Calculated properties

| Formula | Symmetry | Method | Remark | Result | experiment |
|---|---|---|---|---|---|
| CsVMoCl6 | P3m1, No. 156 | r2SCAN+U | - | largest atom-resolved magnetic moment 2.52 Bohr magnetons; magnetization 0.24 T | - |
| Mn4Pt5Ga2 | P4mm, No. 99 | r2SCAN meta-GGA | - | largest atom-resolved magnetic moment 4.08 Bohr magnetons; magnetization 0.00 T; magnitude of the spin polarization at the Fermi level 0.0 %; energy advantage of parallel spin alignment over the best alternative arrangement -99 meV per magnetic atom | - |
| TiNbGe | P4/nmm, No. 129 | r2SCAN meta-GGA | - | largest atom-resolved magnetic moment 0.43 Bohr magnetons; magnetization 0.00 T; magnitude of the spin polarization at the Fermi level 0.0 %; energy advantage of parallel spin alignment over the best alternative arrangement -17 meV per magnetic atom | - |
| Mn2CrI6 | Pnnm, No. 58 | r2SCAN+U+rVV10 | - | largest atom-resolved magnetic moment 4.58 Bohr magnetons; magnetization 0.00 T; energy advantage of parallel spin alignment over the best alternative arrangement -12.6 meV per magnetic atom | - |
| Sr2CoInO5 | Ima2 | r2SCAN meta-GGA | the magnetic order is undecided | largest atom-resolved magnetic moment 2.35 Bohr magnetons; magnetization 0.29 T; magnitude of the spin polarization at the Fermi level 58 %; energy advantage of parallel spin alignment over the best alternative arrangement 2 meV per magnetic atom | - |
| Co2IrH5 | P1, No. 1 | r2SCAN meta-GGA | - | largest atom-resolved magnetic moment 1.73 Bohr magnetons; magnetization 0.00 T; magnitude of the spin polarization at the Fermi level 0.0 %; energy advantage of parallel spin alignment over the best alternative arrangement -25.3 meV per magnetic atom | - |
| Cs2AgMnCl6 | P42/mnm | DFT (PBE) | - | largest atom-resolved magnetic moment 3.55 Bohr magnetons; magnetization 0.16 T; energy advantage of parallel spin alignment over the best alternative arrangement 4 meV per magnetic atom | - |
| Sc2Co3Si | P6_3/mmc, No. 194 | r2SCAN meta-GGA | - | largest atom-resolved magnetic moment 1.44 Bohr magnetons; magnetization 0.00 T; magnitude of the spin polarization at the Fermi level 0.0 %; energy advantage of parallel spin alignment over the best alternative arrangement -6 meV per magnetic atom | - |
| VMo2O6 | P4_2/mnm, No. 136 | r2SCAN meta-GGA | - | largest atom-resolved magnetic moment 1.14 Bohr magnetons; magnetization 0.00 T; magnitude of the spin polarization at the Fermi level 0.0 %; energy advantage of parallel spin alignment over the best alternative arrangement -21 meV per magnetic atom | - |
| NaCr2O4 | C2/m, No. 12 | DFT (PBE) | - | largest atom-resolved magnetic moment 1.95 Bohr magnetons; energy advantage of parallel spin alignment over the best alternative arrangement -20 meV per magnetic atom | - |
| CsCoO2 | Cmce | r2SCAN+U | - | largest atom-resolved magnetic moment 2.70 Bohr magnetons; magnetization 0.00 T; energy advantage of parallel spin alignment over the best alternative arrangement -208 meV per magnetic atom | ordered moment = 2.628 μB (for Co, 300 K, neutron powder diffraction) |
| MnCuAl2 | I4/mmm, No. 139 | r2SCAN meta-GGA | - | largest atom-resolved magnetic moment 3.07 Bohr magnetons; magnetization 0.00 T; magnitude of the spin polarization at the Fermi level 0.0 %; energy advantage of parallel spin alignment over the best alternative arrangement -165 meV per magnetic atom | - |
| TlMnZrF7 | Cmcm, No. 63 | r2SCAN+U+rVV10 | the magnetic order is undecided | largest atom-resolved magnetic moment 4.28 Bohr magnetons; magnetization 0.00 T; energy advantage of parallel spin alignment over the best alternative arrangement 0.0 meV per magnetic atom | - |
| Li7V2F11 | C2/m, No. 12 | r2SCAN+U | - | largest atom-resolved magnetic moment 2.20 Bohr magnetons; magnetization 0.00 T; energy advantage of parallel spin alignment over the best alternative arrangement -117.8 meV per magnetic atom | - |
| NdMnPt3B | P6/mmm | r2SCAN meta-GGA | 4f moments left out | largest atom-resolved magnetic moment 4.00 Bohr magnetons; magnetization 0.51 T; magnitude of the spin polarization at the Fermi level 4 %; energy advantage of parallel spin alignment over the best alternative arrangement 13 meV per magnetic atom | - |
| CmFe4P12 | Im-3 | r2SCAN meta-GGA | - | largest atom-resolved magnetic moment 6.67 Bohr magnetons; magnetization 0.31 T; magnitude of the spin polarization at the Fermi level 82 %; energy advantage of parallel spin alignment over the best alternative arrangement 14 meV per magnetic atom | - |